Calculated properties

Formula & Space group & Case & Method & Remark & Result & lab value \\
\hline
Ba2SeS5 & C2 & - & r2SCAN+D3(BJ) & - & conduction-band effective mass 0.80 m₀ & - \\
HfSSe & Pnma, #62 & - & r2SCAN-L & - & calculated electronic band gap 1.14 eV & - \\
GaAl3N3As & Cm & at 4 GPa & r2SCAN & - & volume per atom 13.0 A^3/atom & - \\
Ti4CuZn & P4/mmm, #123 & - & PBEsol & without LO-TO splitting & highest optical phonon frequency at Γ 288 cm⁻¹ & - \\
ZnGa2GeN4 & Pmm2, #25 & - & optPBE-vdW & - & volume per atom 11.9 A^3/atom & - \\
Ca2RhNi2 & Immm & - & AM05 & - & E_form -0.18 eV atom⁻¹ & - \\
CaLa2Te3 & P-3m1 & +1.8% shear strain between [0001] and [1-100] & HSE06 & without LO-TO splitting & highest optical phonon frequency at Γ 175 cm⁻¹ & - \\
Sn3Pb3Si2 & P3m1, #156 & -0.5% biaxial strain parallel to (0001) & PBEsol & - & lowest optical-branch frequency at the BZ center (negative for an imaginary mode) 17.57 cm⁻¹ & - \\
Li2BaSrP2 & Imm2 & - & optB88-vdW & - & hole effective mass (harmonic mean over directions) 0.329 m₀; enthalpy of mixing ΔH_mix from the P63/mmc end members LiBaP and LiSrP 13.43 meV/atom & - \\
Ni2CuGa & P4/mmm, #123 & fixed Pt2CuGa cell & r2SCAN & - & lowest optical-branch frequency at the BZ center (negative for an imaginary mode) 92.24 cm⁻¹ & - \\
GaAlN2 & Cm, #8 & ε_[100] = +0.75%, uniaxial & WC & - & calculated smallest direct gap 2.951 eV & - \\
half-Heusler MnRhSb & - & - & PBEsol & - & volume per atom 18.0 A^3/atom & volume 19.34 Å³/atom (diffraction) \\
InSb3SeTe5 & R3m, #160 & - & rVV10 & - & lowest optical-branch frequency at the BZ center (negative for an imaginary mode) 18.99 cm⁻¹ & - \\
V2TaSn & Cmcm, #63 & -0.75% biaxial strain parallel to (001) & PET-OMat-S (machine-learned potential) & without LO-TO splitting & highest optical phonon frequency at Γ 281 cm⁻¹ & - \\
AuAg2Zn & P4/mmm, #123 & - & HSE06 & - & lowest optical-branch frequency at the BZ center (negative for an imaginary mode) 83.02 cm⁻¹ & - \\
CuInSn & Ima2, #46 & - & PET-OMat-S (machine-learned potential) & - & compression modulus 60 GPa & - \\